Calculated properties

crystal; symmetry; observed; theory; result
NbVMn; Amm2, no. 38; -; r2SCAN; "elastic tensor component C11 243 GPa; elastic tensor component C12 92.6 GPa; elastic tensor component C13 103 GPa; elastic tensor component C22 280 GPa; elastic tensor component C23 90.0 GPa; elastic tensor component C33 263 GPa"
RhPdCu; Pmmn, no. 59; -; r2SCAN; "minimum Pd–Cu interatomic distance 2.54 Å; nearest-neighbour Rh–Rh distance 2.64 Å"
Ta₆Mo; C2/m, no. 12; -; r2SCAN; "minimum Ta–Mo interatomic distance 2.76 Å; nearest-neighbour Ta–Ta distance 2.81 Å"
PbTi₃O₇; P2₁/m, no. 11; -; r2SCAN; elastic tensor component C46 -18.8 GPa
Sc₂FeAuC; P4/mmm, no. 123; -; r2SCAN; "Vzz(C) -1.71 ×10²¹ V/m²; EFG asymmetry parameter η at the C site 0.00"
Au₂PbBi; Amm2, no. 38; -; r2SCAN; volume 24.3 Å^3/atom
Ac₆TcO₁₂; R3̄, no. 148; -; HSE06; largest sphere-integrated Tc moment magnitude 0.58 μ_B
C₃H₄ON₂S; P1̄, no. 2; -; r2SCAN+rVV10; "distance to the convex hull 120 meV per atom; cohesive energy Ec 4.66 eV per atom; D_calc 1.77 g/cm^3"
YRhAl₅; P4/mmm, no. 123; -; r2SCAN; "free-carrier plasma energy without interband screening 4.95 eV; minimum Drude plasma frequency over polarization directions 3.75 eV; lowest volume plasmon energy Ep 15.94 eV; solar absorptance αs (opaque) 44 %; daylight transmittance of a 10 nm film 23 %; hyperbolic spectral bandwidth Δ(ħω) 0.00 eV"
vanadyl molybdate (VMoO₅); Cm, no. 8; VMoO5 (P4/n): band gap = 1.6 eV (photoacoustic spectroscopy); r2SCAN+U+rVV10; theoretical minimum direct energy gap 1.21 eV
Ba₈AsP₃Br₄; R3̄m, no. 166; -; r2SCAN+rVV10 shifted to the HSE06 gap; "n(E ⊥ c) at 589 nm 2.70; refractive index for 589 nm light polarised parallel to the c-axis 2.66"
Tl3PaF8; Pm-3m; -; r2SCAN; conduction-band effective mass 11.00 m₀
InIBr2; P-1; -; r2SCAN+rVV10; formation enthalpy -0.87 eV per atom
VMo₂Si; P4₂/mmc, no. 131; -; r2SCAN; average interband contribution to Im(ε) in the 800–2500 nm range 44
Mg₂V₃O₈; P6₃mc, no. 186; -; r2SCAN+U shifted to the HSE06 gap; "n(0) 2.24; optical dielectric constant 5.00; optical constant n at 589 nm 2.43; birefringence Δn at long wavelengths 0.365; birefringence Δn at 589 nm 0.547; E_onset (direct absorption, α = 1/μm) 2.48 eV"
CuI; P-3m1; CuI (F-43m): band gap = 2.9 eV (298 K, direct); HSE06; theoretical energy band gap 2.95 eV